Simulation summary

compound & space group & case & theory & remark & result & experiment \\
\hline
AgPd3La2P4 & C222, #21 & Au substituting for Pd (4-fold site), 1 of 9 replaced & DFT-r2SCAN & - & unit-cell edge length a 6.186 Å; unit-cell edge length b 6.203 Å; length of lattice vector c 9.718 Å; average of the 4 shortest interatomic distances from the doping site 2.642 Å; change in average atomic volume 0.895 % & - \\
SrSbO3 & C2/m & - & DFT-HSE06 & - & unit-cell edge length a 10.09 Å; unit-cell edge length b 5.853 Å; length of lattice vector c 5.907 Å; mass density 5.977 g cm⁻³; mean NN distance 2.127 Å; conventional unit cell angle β 124.9 deg & - \\
CaYAgS3 & P21/m & - & DFT-r2SCAN & - & unit-cell edge length a 7.400 Å; unit-cell edge length b 3.938 Å; length of lattice vector c 9.514 Å & - \\
Cr7V & I4/mmm, #139 & - & DFT-r2SCAN & - & unit-cell edge length a 4.021 Å; length of lattice vector c 11.40 Å; mass density 7.476 g cm⁻³; mean NN distance 2.458 Å; closest atom–atom distance 2.453 Å & - \\
GaNa3I4 & I4/mmm, #139 & - & DFT-HSE06 & - & unit-cell edge length a 6.539 Å; length of lattice vector c 13.08 Å; mass density 3.839 g cm⁻³; mean NN distance 3.248 Å; closest atom–atom distance 3.212 Å & - \\
Al2Co & P4/mmm, #123 & Pb substituting for Al, 1 of 16 replaced & DFT-r2SCAN & - & unit-cell edge length a 4.121 Å; length of lattice vector c 2.656 Å; average of the 10 shortest interatomic distances from the doping site 2.773 Å; change in average atomic volume 2.825 % & - \\
Zr4Mg3 & P63/m, #176 & Al substituting for Mg, 1 of 12 replaced & DFT-r2SCAN & - & unit-cell edge length a 8.530 Å; length of lattice vector c 4.992 Å; average of the 12 shortest interatomic distances from the doping site 3.124 Å; change in average atomic volume -1.148 % & - \\
Nb6Mg3O11 & P-3m1, #164 & Pd substituting for Nb, 1 of 12 replaced & DFT-r2SCAN & - & unit-cell edge length a 6.055 Å; length of lattice vector c 7.463 Å; average of the 5 shortest interatomic distances from the doping site 2.448 Å; change in average atomic volume 0.606 % & - \\
Nb5C2 & P-1, #2 & - & DFT-r2SCAN & - & unit-cell edge length a 5.478 Å; unit-cell edge length b 5.717 Å; length of lattice vector c 7.461 Å & - \\
hcp Ag & P63/mmc, #194 & - & DFT-r2SCAN & - & unit-cell edge length a 2.900 Å; length of lattice vector c 4.766 Å & a = 2.93, c = 4.79 Å (diffraction) \\
Sn7CdO8 & Amm2, #38 & Bi substituting for Sn (site 5 of 5), 14.3% Bi substitution & r2SCAN+D3(BJ) & - & unit-cell edge length a 3.898 Å; unit-cell edge length b 7.380 Å; length of lattice vector c 19.00 Å; average of the 4 shortest interatomic distances from the doping site 2.179 Å; change in average atomic volume -0.035 % & - \\
Mo2TiWSe8 & Imm2, #44 & - & r2SCAN+rVV10 & - & unit-cell edge length a 3.332 Å; unit-cell edge length b 25.92 Å; length of lattice vector c 5.821 Å & - \\
TlRbS5 & Cm, #8 & Te substituting for S (site 3 of 3), 1 of 20 replaced & DFT-HSE06 & - & unit-cell edge length a 11.12 Å; unit-cell edge length b 8.984 Å; length of lattice vector c 4.713 Å; average of the 2 shortest interatomic distances from the doping site 2.395 Å; change in average atomic volume 2.099 % & - \\
ZrSiO4 & I41/amd, #141 & Cd substituting for Zr, 1 of 6 replaced & DFT-r2SCAN & - & unit-cell edge length a 6.651 Å; length of lattice vector c 6.037 Å; average of the 8 shortest interatomic distances from the doping site 2.322 Å; change in average atomic volume 1.638 % & - \\
AgYSe2 & P212121, #19 & - & DFT-HSE06 & - & unit-cell edge length a 4.251 Å; unit-cell edge length b 6.851 Å; length of lattice vector c 13.76 Å; mass density 5.879 g cm⁻³; mean NN distance 2.757 Å; closest atom–atom distance 2.718 Å & density 5.79 g/cm³ (orthorhombic, AgErSe2 type, X-ray density) \\
ZrGe2O6 & P-31m, #162 & - & DFT-HSE06 & - & unit-cell edge length a 4.861 Å; length of lattice vector c 4.570 Å; mass density 5.905 g cm⁻³; mean NN distance 1.911 Å; closest atom–atom distance 1.884 Å & - \\
Al3PtW2 & R-3m, #166 & - & DFT-r2SCAN & - & unit-cell edge length a 5.085 Å; length of lattice vector c 11.76 Å; mass density 12.18 g cm⁻³; mean NN distance 2.545 Å; mean bond length at the W site for 16-fold coordination 2.961 Å & - \\
Al3CoRu2 & Fmmm, #69 & - & DFT-r2SCAN & - & unit-cell edge length a 5.857 Å; unit-cell edge length b 5.858 Å; length of lattice vector c 17.71 Å & - \\
GeSbTe3 & - & 2D form & DFT-r2SCAN & - & unit-cell edge length a 4.114 Å; separation of the outermost nuclei along the surface normal 7.272 Å & - \\
V2O5 & C2/m, #12 & - & DFT-r2SCAN & - & unit-cell edge length a 11.46 Å; unit-cell edge length b 3.545 Å; length of lattice vector c 4.395 Å & - \\
Sn2Gd2O7 & Fd-3m, #227 & P substituting for O (next to 4 Gd), 1 of 28 replaced & DFT-PBEsol & - & unit-cell edge length a 10.55 Å; average of the 4 shortest interatomic distances from the doping site 2.480 Å; change in average atomic volume 2.780 % & - \\
CdI2-type VBr2 & P-3m1 & - & HSE06+D3 & not the ground state & unit-cell edge length a 3.822 Å; length of lattice vector c 6.302 Å; mass density 4.389 g cm⁻³; mean NN distance 2.645 Å; average interlayer spacing 6.302 Å & a = 3.768, c = 6.18 Å (CdI2 type), density 4.52 g/cm³ (CdI2 type, 293 K, pyknometry) \\
Y2ScInN4 & Pmm2 & - & DFT-HSE06 & - & unit-cell edge length a 4.763 Å; unit-cell edge length b 4.776 Å; length of lattice vector c 9.347 Å; mass density 6.148 g cm⁻³; mean NN distance 2.279 Å; closest atom–atom distance 2.172 Å & - \\
Cu2ZnSiSe4 & Pmn21 & In substituting for Cu, 1 in 8 & DFT-r2SCAN & - & unit-cell edge length a 7.732 Å; unit-cell edge length b 6.927 Å; length of lattice vector c 6.516 Å; change in average atomic volume 3.197 % & - \\